* hexagonal SnSc3O2 [#194]: r2SCAN+SOC calculated band gap 0.00 eV
* hexagonal Bi2NiNb6 [#189], on the lattice of Mn6NiBi2: DFT-r2SCAN mean distance to the nearest neighbour 2.666 Å, mean distance from the Nb site to its first shell of neighbours 2.572 Å
* Rh [R-3m], at 3 GPa: GFN1-xTB (tight binding) volume 14.1 Å³/atom; vs experimental value: Rh (Fm-3m) at ambient pressure: volume = 13.75 Å³/atom (diffraction)
* cubic Mg6GeO8 [#225]: rigid-ion Morse (force field) volume 10.1 Å³/atom
* Y2PbC [P63/mmc], on the lattice of Y2SnC: MS0 calculated band gap 0.00 eV
* TaCoNiGa [P4/nmm]: DFT-HSE06 calculated band gap 0.00 eV
* rhombohedral Al3In2NSb4 [#160]: WC calculated band gap 0.00 eV
* tetragonal ZnV [#129]: MACE-MPA-0 (machine-learned potential) volume 13.4 Å³/atom